DFT results

## cadmium zinc oxide CdZnO2 (R3m, no. 160)
MACE-MPA-0 (machine-learned potential) results
lowest optical phonon at the zone centre (negative if imaginary): 62.94 cm⁻¹

## HfTiN2 (P-3m1)
AM05 results
remark: doubtful: it includes the strain energy of another functional's geometry
energy of formation: -1.50 eV/atom

## magnesium zinc oxide MgZnO2 (R3m, no. 160), (10-10) biaxial strain, ε = -0.75%
HSE06@PBE results
calculated band gap: 3.46 eV
experiment: Mg0.5Zn0.5O (alloy): band gap 4.5 eV (film, metastable solid solution)

## magnesium tin oxide MgSnO3 (C2/m, no. 12)
rigid-ion Morse (force field) results
volume: 12.0 Å³/atom

## intermetallic LiAu2PbSn2 (R3m, no. 160)
r2SCAN meta-GGA results
energy of formation: -0.24 eV/atom

## intermetallic TiNiAl2 (Fm-3m, no. 225), at 4.5 GPa
RPBE results
density of states within about 0.2 eV of the Fermi level: 0.981 states/eV per atom
mean Fermi velocity: 2.387 10⁵ m/s
spin polarisation near the Fermi level: 22.26 %

## lonsdaleite Si, (10-10) biaxial strain, ε = +0.5%
LAK results
remark: without LO-TO splitting
top optical phonon: 519 cm-1
experiment: unstrained Si (4-layer polytype, P63/mmc): highest zone-centre phonon 516 cm⁻¹ (powder, Raman at room temperature)

## GeMgN2 (P3m1, no. 156)
DFT (PBE) results
volume: 12.3 Å³/atom

## MoS2Se2W (P-6m2, no. 187), uniaxial strain ∥ [1-100]: -1%
GFN1-xTB (tight binding) results
remark: doubtful: it relaxed to a cell whose proportions differ from the given one's by over 8%
volume: 18.0 Å³/atom

## double perovskite LiBa2ReO6 (Fm-3m)
GW (G0W0 from PBE) results
calculated band gap: 3.38 eV

## Ge2COS (Cc), +1.5% biaxial strain in the (001) plane
MACE-MPA-0 (machine-learned potential) results
energy relative to the unstrained cell: 2.190 meV/atom
mean in-plane stress, positive in tension: 1.246 GPa

## zirconium titanium cobalt antimonide ZrTiCo2Sb2 (P-4m2, no. 115)
r2SCAN meta-GGA results
lowest optical phonon at the zone centre (negative if imaginary): 107.5 cm⁻¹

## Pb3Si3N8 (R3)
r2SCAN meta-GGA results
calculated band gap: 0.51 eV

## GaBNAs (P-6m2), +2% uniaxial strain along [11-20]
PBE+D3(BJ) results
lattice constant a: 3.294 Å
lattice constant c: 6.762 Å
density: 4.371 g/cm³
mean distance to the nearest neighbour: 1.905 Å
shortest distance from B to its first shell of neighbours: 1.905 Å
longest distance from B to its first shell of neighbours: 1.919 Å

## intermetallic NiCu5 (P-3m1, no. 164)
DFT (PBEsol) results
volume: 11.1 Å³/atom

## lead hydride PbH4 (Cmcm, no. 63), at the lattice parameters of SnH4
DFT-LDA results
density of states within about 0.2 eV of the Fermi level: 0.129 states/eV per atom

## indium aluminum nitride In2Al3N5 (R-3m, no. 166), (0001) biaxial strain, ε = +2.4%
r2SCAN meta-GGA results
mean electron mass: 0.21 m_e

## Bi2GeS2Te2 (Imm2, no. 44), at 3 GPa
PET-OMAD-S (machine-learned potential) results
volume: 27.0 Å³/atom

## HfSnS4 (Pc)
MACE-MPA-0 (machine-learned potential) results
lowest optical phonon at the zone centre (negative if imaginary): 34.22 cm⁻¹

## iridium molybdenum oxide IrMoO5 (Amm2, no. 38), (001) biaxial strain, ε = +2.4%
MACE-MPA-0 (machine-learned potential) results
volume: 14.1 Å³/atom

## NbMoN2 (P-3m1)
PET-OMat-S (machine-learned potential) results
energy of formation: -0.70 eV/atom

## silver tin antimonide Ag12Sn3Sb (Pmm2, no. 25)
MS2 results
density of states within about 0.4 eV of the Fermi level: 0.245 states/eV per atom

## GePt4Si3 (Pmc21, no. 26)
DFT (PBE) results
energy of formation: -0.61 eV/atom

## silver phosphide AgP2 (P21/c, no. 14), under +3% shear between [001] and [010]
DFT (PBE) results
mean distance to the nearest neighbour: 2.311 Å
shortest distance from Ag to its first shell of neighbours: 2.495 Å
longest distance from Ag to its first shell of neighbours: 2.853 Å

## HfO2 (P42/nmc)
DFT (PBE) results
energy relative to the P21/c structure: 51.23 meV/atom

## calcium magnesium boride CaMgB8 (Pmn21, no. 31)
PBE+D3 results
remark: doubtful: it includes the strain energy of another functional's geometry
energy of formation: -0.26 eV/atom

## Al2As3Ga2P (Pm, no. 6)
DFT-LDA results
energy of formation: -0.41 eV/atom

## tungsten oxide WO3 (Pm-3m, no. 221)
DFT-LDA results
energy relative to the P6/mmm structure: -4.69 meV/atom

## intermetallic CaZrBi2 (R-3m, no. 166)
BLYP results
density of states within about 0.2 eV of the Fermi level: 0.272 states/eV per atom
mean Fermi velocity: 4.651 10⁵ m/s

## HfPtS4 (P3m1)
HSE06 hybrid DFT results
calculated band gap: 1.45 eV

## CSi3 (R3m, no. 160), (0001) biaxial strain, ε = -1.2%
GFN1-xTB (tight binding) results
density of states within about 0.2 eV of the Fermi level: 0.139 states/eV per atom
energy relative to the unstrained cell: 3.203 meV/atom
mean in-plane stress, positive in tension: -2.443 GPa

## barium strontium antimonide BaSrSb (Imm2, no. 44)
DFT (PBE) results
density of states within about 0.2 eV of the Fermi level: 0.460 states/eV per atom